Formula; Space group; Case; Method; Remark; Result; measured
Rb2TlInO4; P2/m; -1% biaxial strain in the (010) plane; r²SCAN+D3(BJ)-ATM; -; static relative permittivity 11.4; -
MnGaSi; No. 139; -; HSE06; without LO-TO splitting; maximum zone-center phonon frequency (no LO-TO splitting) 504 1/cm; -
Rb4HgP2; No. 166; -; MACE-MPA-0 (machine-learned potential); -; "VRH shear modulus G 6.32 GPa; E_Hill 16.49 GPa; elastic stiffness coefficient c11 23.76 GPa; elastic stiffness coefficient c12 10.04 GPa; elastic stiffness coefficient c13 6.86 GPa; elastic stiffness coefficient c33 31.60 GPa"; -
AgAlO2; I-42d; -; MS2; -; average volume per atom 12.6 A^3/atom; AgAlO2 (P63/mmc): volume = 11.09 Å³/atom (diffraction)
BaSrRh2Co2As4; No. 21; -; LDA; -; "density of states N(E) averaged over approximately E_F ± 0.4 eV 0.754 states/eV per atom; enthalpy of mixing ΔH_mix from the I-4m2 end members SrRhCoAs2 and BaRhCoAs2 6.110 meV atom⁻¹"; -
GeP2; Pa-3; -; HSE06; -; lowest zone-centre optic mode frequency (negative when imaginary) 94.63 1/cm; -
Cu2Ga3; No. 164; -; MGGAC; -; density of states N(E) averaged over approximately E_F ± 0.2 eV 0.352 states/eV per atom; -
Cd2SeTe; No. 115; ε_[001] = -0.75%, uniaxial; PBEsol; -; "total energy per atom referenced to zero strain 0.136 meV atom⁻¹; tension-positive uniaxial stress -0.179 GPa"; -
HfAgInSn; Pmmm; -; PET-OMAD-S (machine-learned potential); -; formation energy -0.20 eV per atom; -
Ga2AlP2As; No. 156; +2.4% (0001) biaxial strain; PBEsol; -; "total energy per atom referenced to zero strain 12.39 meV atom⁻¹; mean in-plane stress (negative in compression) 3.952 GPa"; -
LiBiOSe; No. 129; -1.5% (001) biaxial strain; MS1; -; "total energy per atom referenced to zero strain 3.359 meV atom⁻¹; mean in-plane stress (negative in compression) -2.580 GPa"; -
Sn4PbTe5; I4; -; PBEsol; -; "density ρ 6.949 g/cm3; mean nearest-neighbor separation 3.135 Å; cell length a 9.993 Å; cell length c 6.317 Å; average nearest-neighbor distance at the 5-coordinate Pb site 3.188 Å"; -
MgCdZnO3; No. 156; -0.5% (0001) biaxial strain; PBEsol; without LO-TO splitting; maximum zone-center phonon frequency (no LO-TO splitting) 595 1/cm; -
Au2P2Se3S; No. 1; -; r²SCAN+D3(BJ); without LO-TO splitting; maximum zone-center phonon frequency (no LO-TO splitting) 513 1/cm; -
Pt4S3Se5; P3m1; +3% biaxial strain in the (0001) plane; rMGGAC; -; density of states N(E) averaged over approximately E_F ± 0.4 eV 0.186 states/eV per atom; -
GaAlPSb; R3m; -; r2SCAN; -; "lowest zone-centre optic mode frequency (negative when imaginary) 76.38 1/cm; orientation-averaged phonon thermal conductivity at 300 K 32.24 W/m·K; lattice contribution to the thermal conductivity normal to the c axis at 300 K 35.94 W/m·K; phonon thermal conductivity along the c-axis at 300 K 24.86 W/m·K; average lattice thermal conductivity of the isotopically pure crystal at 300 K 33.04 W/m·K"; -